crystal, symmetry, case, measured, theory, remark, result
RhBiSe, #198, -, -, r2SCAN, -, lowest zone-centre optic mode frequency (negative when imaginary) 78.71 cm-1; orientation-averaged phonon thermal conductivity at 300 K 10.48 W m-1 K-1; mean κ_lat of the monoisotopic crystal at T = 300 K 10.64 W m-1 K-1
CsSiSe3, #2, -, -, r2SCAN, without LO-TO splitting, top zone-centre optical mode 485 cm-1
YPt2NiB, #123, -, -, r2SCAN, -, volume per atom 15.0 Å³ per atom
Sr2MgS3, #164, -, -, GLLB-SC, -, harmonic average of the effective mass of holes over crystal directions 0.653 m_e
LiGaSeS, #24, -, -, SevenNet-l3i5+D3(BJ) (machine-learned potential), -, formation energy from the elements -1.02 eV atom⁻¹
rock-salt CaO, Fm-3m, -3% biaxial strain in the (111) plane, -, r2SCAN, -, lowest zone-centre optic mode frequency (negative when imaginary) 318.5 cm-1
HfSn2GeO8, P2/m, -, -, MACE-MPA-0 (machine-learned potential), -, volume per atom 11.9 Å³ per atom
Cs3LaLu2S6, #8, -, -, HSE06, -, computed band gap 3.31 eV
Ba2CrTaSO5, #107, -, -, SevenNet-0 (machine-learned potential), not the ground state, Voigt–Reuss–Hill shear modulus 56.19 GPa; Young's modulus (Voigt–Reuss–Hill average) 141.3 GPa; elastic constant C11 266.6 GPa; elastic constant C12 34.38 GPa; elastic constant C13 60.72 GPa; elastic constant C33 101.3 GPa
ordered Cs1.5Rb0.5Se, #115, -, -, RS-DDH+SOC, -, computed band gap 3.51 eV
CsLi2P, #166, -, -, r2SCANh, -, computed band gap 1.51 eV
SrZrSi2O7, C2, +2% biaxial strain in the (001) plane, -, PBEsol, -, low-frequency dielectric constant 14.2
ordered Mo0.75W0.25O3, #8, "(001) in-plane biaxial strain of +2.4%, no out-of-plane cell relaxation", -, r2SCAN+SOC, -, energy difference ΔE with respect to the unstrained lattice 12.95 meV atom⁻¹; average in-plane stress (tensile positive) 5.534 GPa
MoSeTe, #160, -, -, HSE06, -, computed smallest direct gap 1.818 eV
K2SrSnTe4, #121, "+1.5% [100] uniaxial strain, lateral dimensions fixed", -, HSE06, -, computed band gap 1.77 eV
Ga5P2As2Sb, R3m, -, -, GFN1-xTB (tight binding), without LO-TO splitting, top zone-centre optical mode 331 cm-1
TiAgInSn, #47, -, -, PET-OMAD-S (machine-learned potential), -, lowest zone-centre optic mode frequency (negative when imaginary) 87.15 cm-1
Li5InF8, #119, -, -, HISS, -, volume per atom 9.4 Å³ per atom
BaAl2Si2O8, P-3, -, BaAl2Si2O8 (P21/c): volume = 14.35 Å³/atom (diffraction), rigid-ion Morse (force field), -, volume per atom 14.3 Å³ per atom
GeSnC3, #166, -, -, optB88-vdW, -, formation energy from the elements 0.90 eV atom⁻¹
B2 MnPd, #221, -, "MnPd (P4/mmm): band gap = 0 eV (metallic, no gap)", HSE03, not the ground state, computed band gap 0.00 eV
AlBN2, Cm, -0.5% biaxial strain in the (010) plane, -, SCAN+rVV10, -, energy difference ΔE with respect to the unstrained lattice 0.831 meV atom⁻¹; average in-plane stress (tensile positive) -2.731 GPa
Y2Pd4SnSi3, Amm2, -, -, optB88-vdW, -, volume per atom 18.5 Å³ per atom
MgNb2Ru3, #123, -, -, PBEsol, "doubtful: the average over energy may be far from the value at the Fermi level itself, and can even change the other way", average DOS within approximately ±0.2 eV of the Fermi level 0.422 states/eV per atom